We ran DFT (PBE) on tetragonal ordered RuGe$_{0.5}$Si$_{0.5}$ [P4/mmm] (-2% equibiaxial strain in (110)) and found that its computed band gap is 0.00 eV. In experiments on unstrained RuGe0.5Si0.5 (alloy, P213), the band gap is 0.2 eV (electrical transport).
We ran DFT (PBE) on orthorhombic ordered Na$_{0.5}$Li$_{0.5}$C [Imm2] (+3% equibiaxial strain in (010)) (remark: without LO-TO splitting) and found that its highest phonon wavenumber at q = 0 (without LO–TO splitting) is 1875 1/cm.